{"formula": "In2BP3O12", "sg": "P63/m", "case": "geometry: r2SCAN", "xc": "QSGW", "computed minimum vertical gap between the valence and conduction bands [eV]": 9.04}
{"formula": "CaMgSiO4 olivine", "experimental value": "shear modulus = 55.2 GPa (monticellite (olivine), single crystal, 298 K, isotropic average)", "xc": "r²SCAN+rVV10", "G (polycrystalline average) [GPa]": 59.6, "polycrystalline elastic modulus E [GPa]": 152, "isotropic Poisson's ratio": 0.277, "elastic stiffness c11 [GPa]": 158, "elastic stiffness c12 [GPa]": 84.0, "elastic stiffness c13 [GPa]": 63.8}
{"formula": "MgNi3C", "sg": "Pm-3m", "xc": "DFT-PBE", "total magnetic moment per atom [μB/atom]": 0.00}
{"formula": "alpha-InCl", "case": "geometry from r2SCAN plus rVV10 nonlocal correlation", "xc": "G₀W₀@r²SCAN", "computed band gap [eV]": 3.25}
{"formula": "wurtzite-stannite Li2CdGeS4", "xc": "DFT-HSE06", "formation enthalpy [eV atom⁻¹]": -0.96}
{"formula": "Na3AlF6", "sg": "P21/c", "xc": "r²SCANh", "computed band gap [eV]": 9.11}
{"formula": "Na2B8O13", "sg": "P21/c", "xc": "r²SCAN+D3", "lattice parameter along the a axis [angstrom]": 8.308, "unit cell dimension b [angstrom]": 17.687, "lattice parameter c [angstrom]": 6.464, "∠(a, c) [deg]": 98.76}
{"formula": "CdCl2-type NiI2", "sg": "R-3m", "case": "r2SCAN-D4 optimized structure", "xc": "DFT-HSE06", "remark": "on the structure from r²SCAN+D4", "clamped-ion dielectric permittivity ε(∞)": 5.51}
{"formula": "CuAs2O4", "sg": "P42/mbc", "xc": "SCAN", "Cu spin moment [μ_B]": 0.71}
{"formula": "SmCrO3", "sg": "Pnma", "xc": "r²SCAN+D4", "P-wave velocity [km/s]": 6.78, "transverse sound speed c_T [km/s]": 3.71, "Debye temperature θ_D [K]": 549}
{"formula": "KGaSnSe4", "sg": "I222", "experimental value": "KGaSnSe4 (β, monoclinic): band gap = 1.73 eV (composition K0.996Ga1.038Sn0.963Se4)", "xc": "HSE06, corrected for spin-orbit coupling", "computed band gap [eV]": 2.78}
{"formula": "xenotime TmPO4", "experimental value": "Young's modulus = 162 GPa (polycrystal, 98% dense), Poisson's ratio = 0.303 (polycrystal, 98% dense)", "xc": "AM05", "G (polycrystalline average) [GPa]": 70.8, "polycrystalline elastic modulus E [GPa]": 184, "isotropic Poisson's ratio": 0.298, "elastic stiffness c11 [GPa]": 280, "elastic stiffness c12 [GPa]": 31.1, "elastic stiffness c13 [GPa]": 101}
{"formula": "Hg3Se2Br2", "sg": "C2/m", "experimental value": "band gap = 2.22 eV (direct)", "xc": "B3LYP", "remark": "it relaxed far from the starting structure", "computed band gap [eV]": 2.73}
{"formula": "K2S", "sg": "Fm-3m", "experimental value": "volume = 33.65 Å³/atom (diffraction)", "xc": "MACE-MPA-0 (a learned potential that was trained on PBE), at its own relaxed structure and not DFT's", "atomic volume [A^3/atom]": 34.9}
{"formula": "UAs2", "sg": "P4/nmm", "experimental value": "volume = 21.15 Å³/atom (diffraction)", "xc": "vdW-DF3-opt2", "atomic volume [A^3/atom]": 20.9}
{"formula": "NaH3Se2O6", "sg": "P21/c", "experimental value": "formation enthalpy = -1316.6 kJ/mol (single crystal, 298.15 K, solution/reaction calorimetry)", "xc": "DFT-PBEsol", "formation enthalpy [eV atom⁻¹]": -1.11}